Simulation summary

Calculations on LiBiOSe (P4/nmm) (under biaxial strain of -2.25% in the (001) plane, other dimensions fixed) with M06 yield a calculated direct band gap of 3.428 eV.
Calculations on GeH3Cl (Cmc21) (at 4.5 GPa) with HISS yield a calculated direct band gap of 6.671 eV.
With HSE06+D3, we obtain for N (Cmcm) (uniaxially strained by +1.5% along [010]) a calculated direct band gap of 9.624 eV, a total energy per atom referenced to zero strain of 0.010 meV atom⁻¹ and an axial stress under uniaxial loading (tensile positive) of 0.060 GPa. Measurements on N2 (Pa-3) find an optical gap of 8.5 eV (film, 6 K, VUV absorption).
Calculations on Be2Cd3STe4 (Imm2) (external pressure of 4 GPa) with HSEsol yield a calculated direct band gap of 1.884 eV.
With HSE06+D3(BJ), we obtain for C5H3ClN2O2 (P1) (external pressure of 4 GPa) a calculated direct band gap of 3.669 eV.
Calculations on MoW2N6 (C222) (external pressure of 1.5 GPa) with r²SCAN+D3(BJ) yield a calculated direct band gap of 1.228 eV.
With DFT-HSE06, we obtain for ScCa2BiO6 (R3) a calculated direct band gap of 3.960 eV.
Calculations on AlBN2 (Cm) (+1% biaxial strain in the (010) plane) with DFT-HSE06 yield a calculated direct band gap of 3.983 eV.